| crystal | space group | case | method | result | measured |
|---|---|---|---|---|---|
| 2H-I2Pb | - | - | PBEsol, harmonic | lowest Γ-point optical phonon frequency (PBEsol, negative if imaginary) 62 cm⁻¹; highest Γ-point phonon frequency without LO-TO splitting (PBEsol) 113 cm⁻¹; PBEsol-calculated frequency of the lowest-lying cell-doubling phonon (negative for an unstable mode) 11 cm⁻¹; PBEsol frequency of the most unstable phonon mode (negative, or 0 if no mode is unstable) 0 cm⁻¹; highest phonon frequency calculated with PBEsol 123 cm⁻¹; ⟨ω_ph⟩ from PBEsol 63 cm⁻¹ | I2Pb (P-3m1): highest zone-centre phonon 93.97 cm⁻¹ (film, Raman spectroscopy) |
| KLiHfTe3 | Cmcm | - | PBEsol, harmonic | lowest Γ-point optical phonon frequency (PBEsol, negative if imaginary) 29 cm⁻¹; highest Γ-point phonon frequency without LO-TO splitting (PBEsol) 384 cm⁻¹; PBEsol-calculated frequency of the lowest-lying cell-doubling phonon (negative for an unstable mode) 16 cm⁻¹; PBEsol frequency of the most unstable phonon mode (negative, or 0 if no mode is unstable) 0 cm⁻¹; highest phonon frequency calculated with PBEsol 387 cm⁻¹; ⟨ω_ph⟩ from PBEsol 137 cm⁻¹ | - |
| Al2GaGe3 | P2/m | - | PBEsol, harmonic | lowest Γ-point optical phonon frequency (PBEsol, negative if imaginary) -28 cm⁻¹; highest Γ-point phonon frequency without LO-TO splitting (PBEsol) 223 cm⁻¹; PBEsol-calculated frequency of the lowest-lying cell-doubling phonon (negative for an unstable mode) -49 cm⁻¹; PBEsol frequency of the most unstable phonon mode (negative, or 0 if no mode is unstable) -49 cm⁻¹; highest phonon frequency calculated with PBEsol 238 cm⁻¹ | - |
| CaZn2Ge2 | I4/mmm | element: Ca | PBEsol, harmonic | lowest Γ-point optical phonon frequency (PBEsol, negative if imaginary) -58 cm⁻¹; highest Γ-point phonon frequency without LO-TO splitting (PBEsol) 248 cm⁻¹; PBEsol-calculated frequency of the lowest-lying cell-doubling phonon (negative for an unstable mode) -23 cm⁻¹; PBEsol frequency of the most unstable phonon mode (negative, or 0 if no mode is unstable) -58 cm⁻¹; highest phonon frequency calculated with PBEsol 248 cm⁻¹ | - |
| BiLiSe2 | R-3m | - | PBEsol, harmonic | lowest Γ-point optical phonon frequency (PBEsol, negative if imaginary) 69 cm⁻¹; highest Γ-point phonon frequency without LO-TO splitting (PBEsol) 230 cm⁻¹; PBEsol-calculated frequency of the lowest-lying cell-doubling phonon (negative for an unstable mode) 32 cm⁻¹; PBEsol frequency of the most unstable phonon mode (negative, or 0 if no mode is unstable) 0 cm⁻¹; highest lattice vibrational frequency ν_max at the PBEsol level 289 cm⁻¹; ⟨ω_ph⟩ from PBEsol 124 cm⁻¹ | - |
| ClF2Sc | P4/mmm | - | PBEsol, harmonic | lowest Γ-point optical phonon frequency (PBEsol, negative if imaginary) 75 cm⁻¹; highest Γ-point phonon frequency without LO-TO splitting (PBEsol) 440 cm⁻¹; PBEsol-calculated frequency of the lowest-lying cell-doubling phonon (negative for an unstable mode) 14 cm⁻¹; PBEsol frequency of the most unstable phonon mode (negative, or 0 if no mode is unstable) 0 cm⁻¹; highest phonon frequency calculated with PBEsol 622 cm⁻¹; ⟨ω_ph⟩ from PBEsol 232 cm⁻¹ | - |
| HfOs2Ti | P4/mmm | - | PBEsol, harmonic | lowest Γ-point optical phonon frequency (PBEsol, negative if imaginary) 133 cm⁻¹; highest Γ-point phonon frequency without LO-TO splitting (PBEsol) 345 cm⁻¹; PBEsol-calculated frequency of the lowest-lying cell-doubling phonon (negative for an unstable mode) 63 cm⁻¹; PBEsol frequency of the most unstable phonon mode (negative, or 0 if no mode is unstable) 0 cm⁻¹; highest phonon frequency calculated with PBEsol 345 cm⁻¹; ⟨ω_ph⟩ from PBEsol 176 cm⁻¹ | - |
| ClLiMgS | P4/nmm | - | PBEsol, harmonic | lowest Γ-point optical phonon frequency (PBEsol, negative if imaginary) 100 cm⁻¹; highest Γ-point phonon frequency without LO-TO splitting (PBEsol) 339 cm⁻¹; PBEsol-calculated frequency of the lowest-lying cell-doubling phonon (negative for an unstable mode) 49 cm⁻¹; PBEsol frequency of the most unstable phonon mode (negative, or 0 if no mode is unstable) 0 cm⁻¹; highest phonon frequency calculated with PBEsol 407 cm⁻¹; ⟨ω_ph⟩ from PBEsol 211 cm⁻¹ | - |
| BN2Na2Rb | Immm | - | PBEsol, harmonic | lowest Γ-point optical phonon frequency (PBEsol, negative if imaginary) 101 cm⁻¹; highest Γ-point phonon frequency without LO-TO splitting (PBEsol) 1633 cm⁻¹; PBEsol-calculated frequency of the lowest-lying cell-doubling phonon (negative for an unstable mode) -144 cm⁻¹; PBEsol frequency of the most unstable phonon mode (negative, or 0 if no mode is unstable) -144 cm⁻¹; highest phonon frequency calculated with PBEsol 1713 cm⁻¹ | - |
| Ca2HgMg2 | I4/mmm | - | PBEsol, harmonic | lowest Γ-point optical phonon frequency (PBEsol, negative if imaginary) 76 cm⁻¹; highest Γ-point phonon frequency without LO-TO splitting (PBEsol) 210 cm⁻¹; PBEsol-calculated frequency of the lowest-lying cell-doubling phonon (negative for an unstable mode) 33 cm⁻¹; PBEsol frequency of the most unstable phonon mode (negative, or 0 if no mode is unstable) 0 cm⁻¹; highest phonon frequency calculated with PBEsol 215 cm⁻¹; ⟨ω_ph⟩ from PBEsol 130 cm⁻¹ | - |
| Ac2CuRbSe3Te | Cmcm | element: Cu | PBEsol, harmonic | lowest Γ-point optical phonon frequency (PBEsol, negative if imaginary) 25 cm⁻¹; highest Γ-point phonon frequency without LO-TO splitting (PBEsol) 203 cm⁻¹; PBEsol-calculated frequency of the lowest-lying cell-doubling phonon (negative for an unstable mode) 16 cm⁻¹; PBEsol frequency of the most unstable phonon mode (negative, or 0 if no mode is unstable) 0 cm⁻¹; highest phonon frequency calculated with PBEsol 208 cm⁻¹; ⟨ω_ph⟩ from PBEsol 98 cm⁻¹ | - |
| HfAu3 | Pmmn | element: Au | PBEsol, harmonic | lowest Γ-point optical phonon frequency (PBEsol, negative if imaginary) 57 cm⁻¹; highest Γ-point phonon frequency without LO-TO splitting (PBEsol) 159 cm⁻¹; PBEsol-calculated frequency of the lowest-lying cell-doubling phonon (negative for an unstable mode) 38 cm⁻¹; PBEsol frequency of the most unstable phonon mode (negative, or 0 if no mode is unstable) 0 cm⁻¹; highest phonon frequency calculated with PBEsol 161 cm⁻¹; ⟨ω_ph⟩ from PBEsol 100 cm⁻¹ | - |
| ZrGe | Cmcm | element: Ge | PBEsol, harmonic | lowest Γ-point optical phonon frequency (PBEsol, negative if imaginary) 42 cm⁻¹; highest Γ-point phonon frequency without LO-TO splitting (PBEsol) 261 cm⁻¹; PBEsol-calculated frequency of the lowest-lying cell-doubling phonon (negative for an unstable mode) 24 cm⁻¹; PBEsol frequency of the most unstable phonon mode (negative, or 0 if no mode is unstable) 0 cm⁻¹; highest phonon frequency calculated with PBEsol 262 cm⁻¹; ⟨ω_ph⟩ from PBEsol 176 cm⁻¹ | - |
| InNaS2 | R-3m | - | PBEsol, harmonic | lowest Γ-point optical phonon frequency (PBEsol, negative if imaginary) 122 cm⁻¹; highest Γ-point phonon frequency without LO-TO splitting (PBEsol) 283 cm⁻¹; PBEsol-calculated frequency of the lowest-lying cell-doubling phonon (negative for an unstable mode) 45 cm⁻¹; PBEsol frequency of the most unstable phonon mode (negative, or 0 if no mode is unstable) 0 cm⁻¹; highest phonon frequency calculated with PBEsol 307 cm⁻¹; ⟨ω_ph⟩ from PBEsol 174 cm⁻¹ | InNaS2 (rhombohedral layered, R-3m): highest zone-centre phonon 293 cm⁻¹ (film, 300 K, Raman) |
| F6Ra2Sr | Immm | - | PBEsol, harmonic | lowest Γ-point optical phonon frequency (PBEsol, negative if imaginary) 63 cm⁻¹; highest Γ-point phonon frequency without LO-TO splitting (PBEsol) 307 cm⁻¹; PBEsol-calculated frequency of the lowest-lying cell-doubling phonon (negative for an unstable mode) 44 cm⁻¹; PBEsol frequency of the most unstable phonon mode (negative, or 0 if no mode is unstable) 0 cm⁻¹; highest phonon frequency calculated with PBEsol 336 cm⁻¹; ⟨ω_ph⟩ from PBEsol 176 cm⁻¹ | - |
| HfRuSbTc | P4/nmm | element: Sb | PBEsol, harmonic | lowest Γ-point optical phonon frequency (PBEsol, negative if imaginary) 114 cm⁻¹; highest Γ-point phonon frequency without LO-TO splitting (PBEsol) 243 cm⁻¹; PBEsol-calculated frequency of the lowest-lying cell-doubling phonon (negative for an unstable mode) 68 cm⁻¹; PBEsol frequency of the most unstable phonon mode (negative, or 0 if no mode is unstable) 0 cm⁻¹; highest phonon frequency calculated with PBEsol 265 cm⁻¹; ⟨ω_ph⟩ from PBEsol 165 cm⁻¹ | - |
| CsF6GaKLi | F-43m | - | PBEsol, harmonic | lowest Γ-point optical phonon frequency (PBEsol, negative if imaginary) 93 cm⁻¹; highest Γ-point phonon frequency without LO-TO splitting (PBEsol) 481 cm⁻¹; PBEsol-calculated frequency of the lowest-lying cell-doubling phonon (negative for an unstable mode) -35 cm⁻¹; PBEsol frequency of the most unstable phonon mode (negative, or 0 if no mode is unstable) -41 cm⁻¹; highest phonon frequency calculated with PBEsol 482 cm⁻¹ | - |
| HfOs | Pm-3m | - | PBEsol, harmonic | lowest Γ-point optical phonon frequency (PBEsol, negative if imaginary) 157 cm⁻¹; highest Γ-point phonon frequency without LO-TO splitting (PBEsol) 157 cm⁻¹; PBEsol-calculated frequency of the lowest-lying cell-doubling phonon (negative for an unstable mode) 106 cm⁻¹; PBEsol frequency of the most unstable phonon mode (negative, or 0 if no mode is unstable) 0 cm⁻¹; highest phonon frequency calculated with PBEsol 219 cm⁻¹; ⟨ω_ph⟩ from PBEsol 145 cm⁻¹ | - |
| LaLu5Rh2Ru2 | P4/mmm | element: La | PBEsol, harmonic | lowest Γ-point optical phonon frequency (PBEsol, negative if imaginary) 31 cm⁻¹; highest Γ-point phonon frequency without LO-TO splitting (PBEsol) 172 cm⁻¹; PBEsol-calculated frequency of the lowest-lying cell-doubling phonon (negative for an unstable mode) -40 cm⁻¹; PBEsol frequency of the most unstable phonon mode (negative, or 0 if no mode is unstable) -40 cm⁻¹; highest phonon frequency calculated with PBEsol 176 cm⁻¹ | - |
| H3NaPt | Pm-3m | - | PBEsol, harmonic | lowest Γ-point optical phonon frequency (PBEsol, negative if imaginary) 165 cm⁻¹; highest Γ-point phonon frequency without LO-TO splitting (PBEsol) 1351 cm⁻¹; PBEsol-calculated frequency of the lowest-lying cell-doubling phonon (negative for an unstable mode) 74 cm⁻¹; PBEsol frequency of the most unstable phonon mode (negative, or 0 if no mode is unstable) 0 cm⁻¹; highest phonon frequency calculated with PBEsol 1559 cm⁻¹; ⟨ω_ph⟩ from PBEsol 613 cm⁻¹ | - |
| Co2H | Pn-3m | element: H | PBEsol, harmonic | lowest Γ-point optical phonon frequency (PBEsol, negative if imaginary) 109 cm⁻¹; highest Γ-point phonon frequency without LO-TO splitting (PBEsol) 1531 cm⁻¹; PBEsol-calculated frequency of the lowest-lying cell-doubling phonon (negative for an unstable mode) 78 cm⁻¹; PBEsol frequency of the most unstable phonon mode (negative, or 0 if no mode is unstable) 0 cm⁻¹; highest phonon frequency calculated with PBEsol 1560 cm⁻¹; ⟨ω_ph⟩ from PBEsol 617 cm⁻¹ | - |
| Cd2Sm | P6/mmm | - | PBEsol, harmonic | lowest Γ-point optical phonon frequency (PBEsol, negative if imaginary) 71 cm⁻¹; highest Γ-point phonon frequency without LO-TO splitting (PBEsol) 149 cm⁻¹; PBEsol-calculated frequency of the lowest-lying cell-doubling phonon (negative for an unstable mode) 40 cm⁻¹; PBEsol frequency of the most unstable phonon mode (negative, or 0 if no mode is unstable) 0 cm⁻¹; highest phonon frequency calculated with PBEsol 159 cm⁻¹; ⟨ω_ph⟩ from PBEsol 94 cm⁻¹ | - |
| LiScHf2N4 | I-4m2 | - | PBEsol, harmonic | lowest Γ-point optical phonon frequency (PBEsol, negative if imaginary) 133 cm⁻¹; highest Γ-point phonon frequency without LO-TO splitting (PBEsol) 579 cm⁻¹; PBEsol-calculated frequency of the lowest-lying cell-doubling phonon (negative for an unstable mode) 54 cm⁻¹; PBEsol frequency of the most unstable phonon mode (negative, or 0 if no mode is unstable) 0 cm⁻¹; highest phonon frequency calculated with PBEsol 710 cm⁻¹; ⟨ω_ph⟩ from PBEsol 354 cm⁻¹ | - |
| YRu2Si2 | I4/mmm | - | PBEsol, harmonic | lowest Γ-point optical phonon frequency (PBEsol, negative if imaginary) 142 cm⁻¹; highest Γ-point phonon frequency without LO-TO splitting (PBEsol) 400 cm⁻¹; PBEsol-calculated frequency of the lowest-lying cell-doubling phonon (negative for an unstable mode) 89 cm⁻¹; PBEsol frequency of the most unstable phonon mode (negative, or 0 if no mode is unstable) 0 cm⁻¹; highest phonon frequency calculated with PBEsol 402 cm⁻¹; ⟨ω_ph⟩ from PBEsol 242 cm⁻¹ | - |